First-principles data

compound, space group, case, method, atomic volume [Å3/atom], experimental value
rhombohedral AsKNiO4, "R-3, No. 148", -, PBE+U, 15, -
orthorhombic ordered Si0.125Ge0.875, "Pmm2, No. 25", +2% biaxial strain in the (100) plane, Tersoff (force field), 23, -
P-AuBr, -, -, PBE+D4, 27, volume 28.02 Å³/atom (diffraction)
Au, Fm-3m, -, GGA-PBEsol, 17, volume 16.96 Å³/atom (diffraction)
trigonal Pb2SeTe2Zn, "P3m1, No. 156", at 6 GPa, r2SCAN meta-GGA, 26, -
hexagonal Cl3Zr, "P6_3/mcm, No. 193", +0.8% biaxial strain in the (0001) plane, DFT-LDA, 24, unstrained Cl3Zr (C2/m): volume 40.84 Å³/atom (diffraction)
rhombohedral ordered Ba2NCl0.2Br0.8, "R-3m, No. 166", +0.75% uniaxial strain along [11-20], GGA-PBEsol, 29, -
monoclinic BiSbTe3, "C2/m, No. 12", C2/m order with 67% unlike pairs, PBE+D3(BJ), 32, -
orthorhombic ordered Sn0.5Si0.5O2, "Cmmm, No. 65", +1% uniaxial strain along [001], GGA-PBE, 10, -
rhombohedral SbSeTeY, "R3m, No. 160", -, GGA-PBE, 30, -
cubic Mn3Te4Zn, "P-43m, No. 215", -, r2SCAN+rVV10, 31, -
PbTi2SnO6, P4mm, -, r2SCAN meta-GGA, 13, -
W2GeSi3, Pm, +1.5% uniaxial strain along [001], r2SCAN meta-GGA, 14, -
tetragonal ordered In0.5Al0.5P0.5Sb0.5, "P-4m2, No. 115", -3% uniaxial strain along [100], SevenNet-l3i5 (machine-learned potential), 28, -
orthorhombic Cu3PSe4, "Pmn2_1, No. 31", -, GGA-PBEsol, 20, volume 20.45 Å³/atom (diffraction)
rhombohedral Au2InPbSn2, "R3m, No. 160", -, DFT-LDA, 25, -
Al4As3Sb, Pmm2, -, LAK, 25, -
rhombohedral CdK4P2, "R-3m, No. 166", -, r2SCAN meta-GGA, 36, -
orthorhombic AlCuIn, "Amm2, No. 38", +1.5% uniaxial strain along [100], GGA-PBE, 18, -
trigonal ordered Ga0.75Al0.25As, "P3m1, No. 156", -0.75% uniaxial strain along [0001], MACE-MPA-0+D3(BJ) (machine-learned potential), 23, -
cubic CaCl3Cs, -, -3% biaxial strain in the (110) plane, DFT-LDA, 28, -
4H-Ge, "P6_3/mmc, No. 194", +2.25% biaxial strain in the (0001) plane, Tersoff (force field), 23, "unstrained Ge (Fd-3m): volume 22.64 Å³/atom (298 K, diffraction)"
hexagonal CrGe3La, "P6_3/mmc, No. 194", -, GGA-PBE, 19, "volume 19.20 Å³/atom (295 K, diffraction)"
cubic HfO4Si, "F-43m, No. 216", -, GGA-PBEsol, 23, HfO4Si (I41/amd): volume 10.73 Å³/atom (diffraction)